Simulation summary

## HgZn4Se4Te (R3m)
MACE-MPA-0+D3(BJ) (machine-learned potential) results
mean atomic volume: 24.9 Å^3/atom

## C6HF5O (Cc)
PET-OMat-S+D3(BJ) (machine-learned potential) results
mean atomic volume: 12.0 Å^3/atom
experimental value: volume = 12.02 Å³/atom (292 K, diffraction)

## BiHfCa2O6 (R3)
MACE-MPA-0 (machine-learned potential) results
K_0: 123 GPa

## W5Ti2 (C2/m)
DFT (PBEsol) results
remark: without LO-TO splitting
highest-frequency Γ mode without LO–TO splitting: 288 cm-1

## AlNiRu2 (Fm-3m)
optPBE-vdW results
density of states within about 0.2 eV of the Fermi energy: 1.193 states/eV per atom
avg. Fermi velocity v_F: 2.619 10⁵ m/s
Hill shear modulus: 93.16 GPa
Young's modulus E in the Hill approximation: 244.5 GPa
C11: 273.0 GPa
C12: 189.4 GPa

## Zn3Ag5 (P2/m)
DFT (r2SCAN) results
average distance from the Zn site to its first coordination shell: 2.772 angstrom

## FeRuCo16 (C2/m)
r²SCAN+rVV10 results
remark: doubtful: it includes the strain energy of another functional's geometry
ΔE_f: 0.00 eV/atom

## Ca2IrPtO6 (P-3m1)
DFT (r2SCAN) results
mean atomic volume: 13.1 Å^3/atom

## trifluorophosphine (P63), at 4 gigapascals
HSE06+BSE results
binding energy of the first direct exciton: 2.014 eV
excitation energy of the lowest-lying bright excitonic state: 5.495 eV
RI at 589 nm (incl. excitons): 1.656

## Co2Ti3Si3 (Cmcm), -1.2% strain applied along the [010] axis
DFT (PBEsol) results
density of states within about 0.4 eV of the Fermi energy: 0.793 states/eV per atom
energy relative to the unstrained structure: 1.403 meV atom⁻¹
uniaxial stress (+ tensile, − compressive): -2.485 GPa

## TmKO2 (R-3m)
DFT (r2SCAN) results
magnetic moment per atom: 0.50 μ_B/atom

## Hf4Ni3Zn (P4/mmm)
DFT (PBEsol) results
lowest Γ-point phonon frequency excluding acoustic modes (imaginary reported as negative): 40.16 cm-1

## Ni3Pd2PtCo4 (P4mm)
PET-OMat-S (machine-learned potential) results
mean atomic volume: 12.4 Å^3/atom

## PtSnS2Se2 (Pm)
MACE-MPA-0+D3(BJ) (machine-learned potential) results
remark: doubtful: it relaxed to a cell whose proportions differ from the given one's by over 8%
ΔE_f: -0.43 eV/atom

## PtPd2La3Li3Si3 (Imm2)
revTPSS results
remark: doubtful: the gap is so narrow that the bands may be inverted
electron effective mass: 0.30 m0

## ScCu4Sb2 (P42/mnm)
PET-OMat-S (machine-learned potential) results
C44: 12.68 GPa
ν (Hill average): 0.418
speed of sound (longitudinal, polycrystalline): 3.890 km/s
polycrystalline transverse sound velocity: 1.463 km/s
Debye temperature from elastic constants: 191.6 K

## ε-dititanium nitride (P42/mnm), (110)-plane biaxial strain: -1.2%
DFT (PBEsol) results
mean atomic volume: 11.8 Å^3/atom
experimental value: unstrained Ti2N (P42/mnm): volume = 12.37 Å³/atom (diffraction)

## epsilon-nickel nitride, uniaxial [11-20] strain of -3%, laterally clamped
DFT (PBEsol) results
density of states within about 0.2 eV of the Fermi energy: 0.568 states/eV per atom
energy relative to the unstrained structure: 9.490 meV atom⁻¹
uniaxial stress (+ tensile, − compressive): -10.96 GPa

## Ir2Ti4Si3Ge (Imma)
DFT (PBEsol) results
mean atomic volume: 14.6 Å^3/atom

## MgHgGe2P4 (I-4), +2.4% uniaxial strain along [001]
TM results
electron effective mass: 0.13 m0

## CdHg4Te5 (I-4)
PET-OMAD-S (machine-learned potential) results
C44: 15.95 GPa
ν (Hill average): 0.382
speed of sound (longitudinal, polycrystalline): 2.616 km/s
polycrystalline transverse sound velocity: 1.142 km/s
Debye temperature from elastic constants: 117.8 K

## InAlGa4Sc2O12 (C2), -1% strain applied along the [100] axis
DFT (PBEsol) results
energy relative to the unstrained structure: 0.658 meV atom⁻¹
uniaxial stress (+ tensile, − compressive): -1.580 GPa

## Ni8Pd2CoMn (P-1)
PBEsol+DMFT results
largest persistent d-electron local moment in the paramagnet: 3.750 Bohr magnetons
max. instantaneous d moment: 3.870 Bohr magnetons

## InAuCa (Pnma), at 4 gigapascals
DFT (PBEsol) results
density of states within about 0.4 eV of the Fermi energy: 0.430 states/eV per atom